First-principles data

HSE06@PBE predicts that spinel zinc thioaluminate (uniaxial [110] strain of +0.8%) has a theoretical direct band gap of 3.361 eV.
LDA+U predicts that trigonal Ba$_2$SrTi$_3$O$_9$ (P$\bar{3}$m1) has a conduction-band effective mass of 0.62 m_0.
DFT-r2SCAN predicts that orthorhombic ordered Hf$_{0.25}$Zr$_{0.75}$N (Cmmm) (strained +1.12% in shear between [100] and [001]) has an average nearest-neighbor distance ⟨d$_{NN}$⟩ of 2.255 Å, a distance from zirconium to the closest atom in its first coordination shell of 2.272 Å and a longest Zr–neighbour distance in the first coordination sphere of 2.341 Å.
DFT-PBEsol predicts that monoclinic BiNbSb$_2$O$_{10}$ (Pm) (lattice parameters set to TaNbSb$_2$O$_{10}$ values) has a theoretical band gap of 0.0 eV.
DFT-PBEsol gives tetragonal ordered Hf$_{0.4}$Zr$_{0.6}$O$_2$ (I4/mmm) (remark: doubtful) a hole conductivity effective mass (directional harmonic mean) of 0.718 m_0.
DFT-PBE gives awaruite (Ni$_3$Fe) (biaxially strained by +2% in the (001) plane) a volume per atom of 11 Å3/atom. When unstrained Ni3Fe (Pm-3m) is measured, the volume is 11.14 Å³/atom (diffraction).
PET-OMAD-S (machine-learned potential) predicts that rutile GeO2 (P42/mnm) has a lowest optical-branch frequency at the BZ center (negative for an imaginary mode) of 126.7 cm-1.
DFT (LDA) gives cuprite (cuprous oxide) a bulk modulus K of 140 GPa. When it is measured, the bulk modulus is 105.7 GPa (Cu2O type, 293 K, adiabatic, Hill average from single-crystal elastic constants, ultrasonic pulse).
CHGNet 0.3.0+D3(BJ) (machine-learned potential) predicts that TaNb3N4 (Pmm2) (-3% uniaxial strain along [010]) has a strain energy per atom of 12.84 meV atom⁻¹ and a σ (uniaxial, tension positive) of -11.20 GPa.
DFT-PBEsol predicts that orthorhombic LaY$_3$N$_4$ (Cmmm) (biaxially strained by +2% in the (001) plane) has a cell parameter a of 7.168 Å, a b-axis lattice constant of 10.12 Å, a c lattice constant of 3.464 Å, a density ρ of 6.103 g/cm3, an average nearest-neighbor distance ⟨d$_{NN}$⟩ of 2.478 Å and a distance from nitrogen to the closest atom in its first coordination shell of 2.435 Å.
SevenNet-0+D3(BJ) (machine-learned potential) gives monoclinic ordered MoSe$_{1.75}$Te$_{0.25}$ (Pm) (biaxially strained by +1.5% in the (001) plane) a strain energy per atom of 5.604 meV atom⁻¹ and an avg. in-plane stress (+ = tension) of 2.822 GPa.
DFT-PBE gives hexagonal Mn$_2$PCl (P$\bar{6}$m2) a density ρ of 4.223 g/cm3, an average nearest-neighbor distance ⟨d$_{NN}$⟩ of 2.513 Å, a cell parameter a of 3.536 Å, a c lattice constant of 6.404 Å and a ⟨d$_{NN}$⟩ (P site, 6-fold coordination) of 2.421 Å.
DFT-r2SCAN gives monoclinic RbH2PO4 (P21/c) a volume per atom of 13 Å3/atom. In experiments on it, the volume is 13.69 Å³/atom (diffraction).
DFT-PBE gives VNbCSi (R3m) (-1.5% biaxial strain in the (0001) plane, other dimensions held) an average nearest-neighbor distance ⟨d$_{NN}$⟩ of 2.208 Å, a distance from silicon to the closest atom in its first coordination shell of 2.640 Å and a longest Si–neighbour distance in the first coordination sphere of 2.996 Å.
MACE-MPA-0+D3(BJ) (machine-learned potential) predicts that cubic AgAl$_5$Se$_8$ (F$\bar{4}$3m) (biaxially strained by -1.5% in the (001) plane) has a strain energy per atom of 1.434 meV atom⁻¹ and an avg. in-plane stress (+ = tension) of -0.708 GPa.
DFT (LDA) gives a two-dimensional (2D) nanosheet of ordered GeS$_{0.5}$Se$_{0.5}$ (remark: doubtful) a conduction-band effective mass of 0.29 m_0.
DFT-PBE predicts that trigonal ordered Sr$_{0.5}$Ca$_{0.5}$Sb$_2$O$_6$ (P$\bar{3}$1m) has a ΔE$_f$ of -1.6 eV/atom.
DFT-PBEsol gives rocksalt tin monosulfide (Fm$\bar{3}$m) (biaxially strained by +2% in the (001) plane) a density ρ of 5.133 g/cm3, an average nearest-neighbor distance ⟨d$_{NN}$⟩ of 2.855 Å, a distance from sulfur to the closest atom in its first coordination shell of 2.855 Å, a longest S–neighbour distance in the first coordination sphere of 2.923 Å and a (001) out-of-plane strain of -0.372 %. Experimentally, unstrained SnS (Pnma) has a density of 5.08 g/cm³ (288 to 298 K).
PBE+D3 predicts that orthorhombic In$_2$GaP$_3$ (Imm2) (strained +6.75% in shear between [010] and [001]) has a strain energy per atom of 16.36 meV atom⁻¹ and a shear component of the stress tensor of 3.239 GPa.
DFT-PBEsol gives trigonal Ti$_2$Mo$_3$Ni (P3m1) (at 2.5 GPa) a relative volume variation of -1.233 %.
PET-OMAD-S (machine-learned potential) predicts that rhombohedral ordered Sn$_{0.125}$Si$_{0.875}$ (R3m) (biaxially strained by -1% in the (0001) plane) has a strain energy per atom of 2.229 meV atom⁻¹ and an avg. in-plane stress (+ = tension) of -1.667 GPa.
PET-OMat-S (machine-learned potential) gives δ′-dititanium nitride (I4$_1$/amd) (biaxially strained by -1.5% in the (100) plane) a strain energy per atom of 6.454 meV atom⁻¹ and an avg. in-plane stress (+ = tension) of -5.537 GPa.
DFT-PBEsol gives tetragonal ordered W$_{0.5}$Mo$_{0.5}$O$_3$ (P4cc) (at 5 GPa) a relative volume variation of -5.700 %.
DFT-PBE gives monoclinic ordered Mg$_{0.5}$Zn$_{0.5}$SiN$_2$ (P2$_1$) (uniaxial [001] strain of -3%) a conduction-band effective mass of 0.35 m_0.
GFN1-xTB (tight binding) gives Al4P2AsSb (Cm) (-1.5% uniaxial strain along [010]) a strain energy per atom of 1.437 meV atom⁻¹ and a σ (uniaxial, tension positive) of -1.399 GPa.
DFT-PBE gives tetragonal ordered PbZr$_{0.5}$Hf$_{0.5}$O$_3$ (P4mm) a density ρ of 8.792 g/cm3, an average nearest-neighbor distance ⟨d$_{NN}$⟩ of 2.153 Å, a cell parameter a of 4.155 Å and a c lattice constant of 8.534 Å.
DFT (LDA) gives AlB2-type tantalum diboride (biaxially strained by +0.75% in the (0001) plane) (remark: without LO-TO splitting) a highest optical phonon frequency at Γ of 809 cm-1.
SCAN predicts that rhombohedral Y$_3$Sc$_3$GaN$_7$ (R3m) has a conduction-band effective mass of 0.32 m_0.
DFT-PBEsol predicts that FeCoNi (Imm2) (+2% uniaxial strain along [100], other dimensions held) has a D(E) averaged from about 0.2 eV below to about 0.2 eV above E$_F$ of 1.166 states/eV per atom, an average Fermi velocity of 2.391 10⁵ m/s, an electron spin polarization in an energy window around E$_F$ of -71.74 %, a maximum spin magnetic moment on a single atom of 2.531 μB, a strain energy per atom of 4.442 meV atom⁻¹ and a σ (uniaxial, tension positive) of 6.821 GPa.
DFT-HSE06 predicts that orthorhombic sodium selenate (Fddd) (uniaxial [001] strain of +2.4%) has a theoretical direct band gap of 5.299 eV.
MACE-MPA-0 (machine-learned potential) predicts that monoclinic Ge$_4$N$_4$OS (Cm) (biaxially strained by -1% in the (001) plane) has a strain energy per atom of 1.734 meV atom⁻¹ and an avg. in-plane stress (+ = tension) of -1.923 GPa.
PET-MAD-S 1.6 (machine-learned potential) gives FeSi-type ruthenium monosilicide a volume per atom of 13 Å3/atom.